DFT results

When the La-Pd-Au compound La2Pd2Au3 (C2/m) is calculated with r²SCAN, the lattice parameter a is 10.07 Å, the length of lattice vector b is 4.399 Å, the lattice parameter c is 7.279 Å, the density is 11.83 g/cc, the avg. NN distance r_NN is 2.866 Å and the lattice angle β of the conventional cell is 109.7 deg.
When Ga2AlAs2Bi (P3m1) is calculated with WC, the formation energy from the elements is -0.15 eV/atom.
When Hf3MoSe6 (R-3) is calculated with PBEsol, the net magnetization is 0.04 μB/atom.
When SrCuSeF (P4/nmm) is calculated with r²SCAN, the cell volume per atom is 18.2 Å³ per atom. Experiment gives it a volume of 18.25 Å³/atom (diffraction).
We ran MACE-MPA-0 (machine-learned potential) on KPdF6 (R-3m) (-1.2% uniaxial strain along [1-100]) and found that its cell volume per atom is 17.6 Å³ per atom.
We ran GW (G₀W₀@r2SCAN) on C2Cl16Si6 (P-1) and found that its calculated minimum direct energy gap is 7.651 eV.
When the Pd-Cu-Sn compound PdCu2Sn4 (R-3m) is calculated with PET-OMat-S (machine-learned potential), the elastic stiffness coefficient c44 is 29.17 GPa, the Poisson's ratio (Voigt–Reuss–Hill average) is 0.369, the polycrystalline longitudinal sound velocity is 3.697 km/s, the polycrystalline shear wave velocity is 1.686 km/s and the elastic Debye temperature θ_D is 205.0 K.
When Y2Ru2O7 (Fd-3m) (-1% biaxial strain in the (001) plane) is calculated with PBEsol (remark: doubtful), the cell volume per atom is 11.5 Å³ per atom.
We ran EAM (force field) on the Ta-Mo compound Ta3Mo5 (Imm2) (-1% biaxial strain in the (100) plane) and found that its cell volume per atom is 16.2 Å³ per atom.
When LaHfBiO6 (P312) is calculated with HSE12s, the calculated bandgap energy is 3.61 eV.
When Al7As3Sb4 (R3) (on the lattice of Ga7As3Sb4) is calculated with HSE06, the calculated bandgap energy is 1.82 eV.
When C4H3N3 (Pc) (at 3 GPa) is calculated with r2SCAN+D3(BJ), the frequency of the lowest Γ-point optical mode (negative values denote imaginary frequencies) is 78.85 cm⁻¹.